crystal & symmetry & system & method & remark & result & lab value \\
\hline
Y$_{2}$FePt$_{3}$Si$_{4}$ & P$\bar{4}$m2 & - & DFT-PBEsol & - & C33 250.6 GPa; C44 77.64 GPa; polycrystalline Poisson's ratio ν (Hill average) 0.321; longitudinal sound velocity v$_{l}$ (polycrystalline) 5.264 km/s; shear sound speed (polycrystalline) 2.703 km/s; Debye temperature (elastic) 355.7 K & - \\
Co$_{2}$N & Pnnm & - & r2SCAN+SOC & - & DOS within ~0.4 eV of E$_{F}$ 0.819 states/eV per atom & - \\
AuAlO$_{2}$ & I$\bar{4}$2d & - & rev-vdW-DF2 & - & DOS within ~0.2 eV of E$_{F}$ 0.451 states/eV per atom & - \\
SrO$_{2}$ & Pnma & biaxially strained by +1.5% in the (010) plane & HLE17 & - & m$_{h}$* (harmonic average over directions) 2.027 m_e & - \\
ordered W$_{0.75}$Mo$_{0.25}$O$_{3}$ & I4mm & biaxially strained by -2% in the (110) plane & DFT-r2SCAN & doubtful & m$_{h}$* (harmonic average over directions) 1.604 m_e & - \\
La$_{2}$FeIr$_{4}$Sn$_{3}$ & P$\bar{4}$m2 & constrained to the La$_{2}$FeIr$_{4}$Ge$_{3}$ lattice & DFT-r2SCAN & - & bulk modulus B 244 GPa & - \\
LiGeBiSe$_{3}$ & P3m1 & - & DFT (LDA) & without LO-TO splitting & ω$_{max}$(Γ) 255 1/cm & - \\
CdZnSnO$_{4}$ & P2/m & - & HLE16 & - & lowest photon energy hν with α ≥ 10 μm⁻¹ 3.467 eV; R at 589 nm 11.77 %; n(589 nm) 2.045; extinction coefficient at 589 nm 0.002; n(193 nm) 2.009; extinction coefficient at 193 nm 0.552 & - \\
KCu$_{4}$As$_{3}$ & P4/mmm & - & DFT-r2SCAN & - & formation energy per atom -0.2 eV atom⁻¹ & - \\
Ti$_{2}$FeCo$_{9}$ & P4/mmm & - & DFT-PBEsol & - & formation energy per atom -0.2 eV atom⁻¹ & - \\
CO$_{2}$ & P4$_{2}$/mnm & at p = 0.5 GPa & r2SCAN+D3(BJ) & without LO-TO splitting & ω$_{max}$(Γ) 2372 1/cm & CO2 (alpha-CO2 (cubic), Pa-3): highest zone-centre phonon = 2344 cm⁻¹ (film, 65 K, infrared transmission spectroscopy) \\
VMo$_{4}$Sn & Cmmm & at p = 3 GPa & DFT-r2SCAN & - & unit-cell edge length a 4.409 angstrom; lattice parameter b 13.17 angstrom; c-axis length 3.263 angstrom; ρ 9.700 g/cm^3; nearest-neighbor distance averaged over all atoms 2.707 angstrom; d$_{min}$(Mo–first shell) 2.687 angstrom & - \\
B$_{4}$NP$_{2}$As & Pm & - & DFT-PBEsol & without LO-TO splitting & ω$_{max}$(Γ) 898 1/cm & - \\
PtCu$_{6}$Al$_{7}$ & P2/m & - & DFT-r2SCAN & - & formation energy per atom -0.3 eV atom⁻¹ & - \\
ordered Ta$_{1.5}$Nb$_{0.5}$O$_{5}$ & Cm & - & vdW-DF & - & calculated E$_{g}$ (direct) 1.788 eV & - \\
ordered MoTaS$_{2.5}$Te$_{1.5}$ & P3m1 & - & r2SCAN+rVV10 & doubtful: the run may have ended in a false, metastable or unconverged electronic or spin state & DOS within ~0.4 eV of E$_{F}$ 0.363 states/eV per atom; spin polarization near E$_{F}$ -5.03 % & - \\